[r2SCAN0] D022 vanadium trialuminide: net magnetic moment μ = 0.00 μB per atom
[revPBE] clinopyroxene CaFeSi2O6 (remark: in its own antiferromagnetic order): net magnetic moment μ = 0.00 μB per atom
[vdW-DF2] inverse Heusler Fe2CoGa: net magnetic moment μ = 1.35 μB per atom [measured: Fe2CoGa (L2_1, Fm-3m): saturation moment per atom = 1.27 μB]
[optB86b-vdW] iron(II) bromide (FeBr2) [P-3m1] (remark: in its own antiferromagnetic order): net magnetic moment μ = 0.00 μB per atom [measured: saturation moment per atom = 1.416 μB (in a saturating field, 4.2 K, magnetization above the metamagnetic transition at 3.15 T)]
[revPBE] BaMn2P2 [I4/mmm] (remark: in its own antiferromagnetic order): net magnetic moment μ = 0.00 μB per atom
[revTPSS] Zr2Co [I4/mcm]: net magnetic moment μ = 0.00 μB per atom
[vdW-DF3-opt2] KEuGeS4 [P21]: net magnetic moment μ = 0.88 μB per atom
[r2SCAN+D4] spinel LiTi2O4: net magnetic moment μ = 0.08 μB per atom
[r2SCANh] rock-salt vanadium monoxide [Fm-3m] (remark: in its own antiferromagnetic order): net magnetic moment μ = 0.00 μB per atom
[AM05] beta-manganese sulfide [F-43m] (remark: in its own antiferromagnetic order): net magnetic moment μ = 0.00 μB per atom
[vdW-DF-cx] dwornikite (NiSO4·H2O) (remark: in its own antiferromagnetic order): net magnetic moment μ = 0.00 μB per atom
[LAK] anti-CdCl2-type diyttrium carbide: net magnetic moment μ = 0.07 μB per atom